Computed values

Compound; Symmetry; Case; Method; Remark; Result; measured
rhombohedral MnFeCo3Pd3; #166; -; PBEsol; -; magnetic moment per atom 1.58 Bohr magnetons per atom; -
tetragonal NaAlTe2; #140; +1.5% uniaxial strain along [100]; PBEsol; doubtful; harmonic mean of the directional hole effective masses 0.487 m_0; -
orthorhombic Si2CN4; #41; -1.2% biaxial strain in the (001) plane; HSE06@PBE; -; theoretical smallest valence-to-conduction band gap at the same k-point 5.843 eV; -
trigonal ordered Sn0.5Si0.5C; #156; -; PET-MAD-S 1.6 (machine-learned potential); without LO-TO splitting; ω_max(Γ) 873 cm^-1; -
Fe5CoNi4; P2/m; -; PBEsol; -; "shortest Ni–X distance (X in the first shell) 2.461 Å; maximum distance from Ni to its first-shell neighbors 2.487 Å"; -
trigonal ordered W0.5Mo0.5Se0.5Te1.5; #156; -0.8% biaxial strain in the (0001) plane; PBE; -; theoretical band gap 0.67 eV; -
hexagonal Ir3Ni3GeSi2; #174; -; r2SCAN; -; D(E) averaged from about 0.2 eV below to about 0.2 eV above EF 0.530 states/eV per atom; -
rhombohedral ordered EuGa0.5Al1.5; #166; -2.25% biaxial strain in the (0001) plane; PBE; doubtful; "D(E) averaged from about 0.2 eV below to about 0.2 eV above EF 1.087 states/eV per atom; DOS spin polarization near EF 62.99 %"; -
Si2CGe; P3m1; +2% biaxial strain in the (10-10) plane; r2SCAN; -; D(E) averaged from about 0.2 eV below to about 0.2 eV above EF 0.214 states/eV per atom; -
hcp elemental silver; -; -3% biaxial strain in the (0001) plane; EAM (force field); -; volume per atom 16.6 Å^3/atom; unstrained Ag (P63/mmc): volume = 17.81 Å³/atom (diffraction)
hexagonal CoCuSn2; #187; -; LDA; -; volume per atom 16.9 Å^3/atom; -
Si2GeO6; C2; +1.6% biaxial strain in the (001) plane; PBEsol; doubtful; harmonic mean of the directional hole effective masses 3.147 m_0; -
cubic AuAgHg2; #225; on the lattice of AuAgGa2; PBE; -; theoretical band gap 0.00 eV; -
rhombohedral BaHfAsBi; #160; -; PBE; -; volume per atom 30.5 Å^3/atom; -
monoclinic Fe3Co2Ni; #10; +2% biaxial strain in the (100) plane, other dimensions held; MACE-MPA-0 (machine-learned potential); -; "E_strained − E_unstrained 12.75 meV atom⁻¹; mean in-plane normal stress in the tension-positive convention 8.355 GPa"; -
PbTl2GeTe2; -; sheet, -1.2% uniaxial strain along a shortest lattice vector; PBE; -; work function Φ 5.11 eV; -
MoReS4; -; isolated sheet; LDA; -; "unit-cell parameter a 3.061 Å; b lattice parameter 5.412 Å; average nearest-neighbour interatomic distance 2.365 Å; height difference Δz between the highest and lowest atoms 3.288 Å; shortest Mo–X distance (X in the first shell) 2.380 Å; maximum distance from Mo to its first-shell neighbors 2.425 Å"; -
rhombohedral Ta2Si3C5; #160; -; MACE-MPA-0 (machine-learned potential); -; volume per atom 11.9 Å^3/atom; -
NaRuO2; R-3m; -4.5% uniaxial strain along [0001], other dimensions held; PET-OMat-S+D3(BJ) (machine-learned potential); -; "E_strained − E_unstrained 12.83 meV atom⁻¹; σ (uniaxial, tension positive) -8.579 GPa"; -
hexagonal barium titanium sulfide; #194; +0.5% uniaxial strain along [1-100]; PBE; -; volume per atom 23.5 Å^3/atom; unstrained BaTiS3 (P63/mmc): volume = 22.92 Å³/atom (diffraction)
hexagonal IrCu; #187; -; SevenNet-0 (machine-learned potential); -; K0 262 GPa; -
tetragonal Sc2GaN3; #123; on the lattice of Sc2AlN3; AM05; doubtful: the gap is so narrow that the bands may be crossed or inverted; theoretical band gap 0.05 eV; -
hexagonal YBaPI2; #187; at 6 GPa; PBE0; -; theoretical band gap 1.65 eV; -
monoclinic Ta3WC4; #15; -; MACE-MPA-0 (machine-learned potential); -; volume per atom 11.0 Å^3/atom; -